Calculated properties

Au2NiMo (P4mm) / PET-OMat-S (machine-learned potential) / compression modulus 165 GPa
chalcopyrite ZnGeAs2 (I-42d), +3.6% biaxial strain in the (110) plane / DFT (r2SCAN) / softest optical mode frequency at q = 0 (negative if unstable) 77.10 cm^-1
AlPdRh2 (P4/mmm) / DFT (PBEsol) (remark: without LO-TO splitting) / highest phonon wavenumber at q = 0 (without LO–TO splitting) 274 cm^-1
V2Au (C2/m), -2.4% uniaxial strain along [001], other dimensions held / DFT (r2SCAN) (remark: without LO-TO splitting) / highest phonon wavenumber at q = 0 (without LO–TO splitting) 318 cm^-1
SbTe5 (P2/m), +3% biaxial strain in the (001) plane / HSEsol / theoretical energy band gap 0.00 eV
MnFe2Pb3 (Cmmm) / DFT (PBEsol) / electronic density of states near the Fermi level (within about 0.2 eV) 0.751 states/eV per atom / spin polarization ratio near the Fermi energy 9.27 % / Voigt–Reuss–Hill shear modulus 45.36 GPa / E_Hill 114.6 GPa / largest single-site spin moment (m_max) 2.776 Bohr magnetons / Poisson's ratio (Hill) 0.263
SnAg2TeO6 (R3) / hybrid DFT (HSE06) (remark: without LO-TO splitting) / highest phonon wavenumber at q = 0 (without LO–TO splitting) 684 cm^-1
hexagonal La2O3 (P-3m1) / DFT (r2SCAN) / softest optical mode frequency at q = 0 (negative if unstable) 102.3 cm^-1 / isotropic average of the lattice thermal conductivity tensor at room temperature 4.112 W/m-K / lattice thermal conductivity perpendicular to the c axis at room temperature 4.181 W/m-K / c-axis component of the lattice thermal conductivity tensor at room temperature 3.975 W/m-K / direction-averaged lattice contribution to the thermal conductivity at room temperature with every element isotopically pure 4.114 W/m-K
ZnCuPtSr (R3m) / HISS+SOC / theoretical energy band gap 0.00 eV
Ga3InTe3S (P3m1), -1% biaxial strain in the (0001) plane / PET-OMAD-S+D3(BJ) (machine-learned potential) / atomic volume 26.8 A^3/atom
Li3PTe4 (P-43m) / DFT (PBEsol) (remark: without LO-TO splitting) / highest phonon wavenumber at q = 0 (without LO–TO splitting) 383 cm^-1
SnTi2PbSrO8 (Cm) / hybrid DFT (HSE06) / atomic volume 14.1 A^3/atom
Ga3RuMg3Ge2 (P-62m) / MACE-MPA-0 (machine-learned potential) / stiffness matrix element C44 36.75 GPa / Poisson's ratio (Hill) 0.359 / speed of sound (longitudinal, polycrystalline) 4.029 km/s / polycrystalline shear wave velocity 1.889 km/s / θD^el 242.9 K
Al5NiY3 (P-62m) / hybrid DFT (HSE06) / theoretical energy band gap 0.00 eV
La4Pt3O8 (I4/mmm), on the lattice of La4Ni3O8 / hybrid DFT (HSE06) / electronic density of states near the Fermi level (within about 0.4 eV) 0.178 states/eV per atom
Al2PtIr (Cmme) / r2SCAN+D3(BJ) / ΔEf -0.92 eV atom⁻¹
hexagonal yttrium disilicide / DFT (PBEsol) / atomic volume 18.6 A^3/atom [measured: volume 17.71 Å³/atom (diffraction)]
HfV3Ru4 (P4/mmm) / OFR2 (remark: doubtful: it includes the strain energy of another functional's geometry) / ΔEf -0.33 eV atom⁻¹
Cd3MgBa2Sb4 (C222) / DFT (r2SCAN) / atomic volume 31.1 A^3/atom
fluorite titania (Fm-3m) / DFT (r2SCAN) / ΔEf -3.05 eV atom⁻¹ [measured: TiO2 (rutile, P42/mnm): formation enthalpy -945 kJ/mol (298.15 K)]
Sc2HfZn (P4/mmm) / DFT (r2SCAN) / electronic density of states near the Fermi level (within about 0.2 eV) 0.912 states/eV per atom / average band velocity magnitude at EF 2.458 10⁵ m/s
magnesium metasilicate (MgSiO3) (R32), at 6 GPa / rigid-ion Morse (force field) / atomic volume 8.9 A^3/atom [measured: MgSiO3 (Pbca) at ambient pressure: volume 10.42 Å³/atom (diffraction)]
Ru6HfTa (P4/mmm) / hybrid DFT (HSE06) / theoretical energy band gap 0.00 eV
TiTaN (P-3m1) / DFT (r2SCAN) / crystallographic density Dx 10.49 g/cc / average distance from each atom to its closest neighbor 2.139 Å / lattice parameter a 3.032 Å / unit-cell edge length c 9.655 Å / average nearest-neighbor distance at the 3-coordinate Ti site 2.109 Å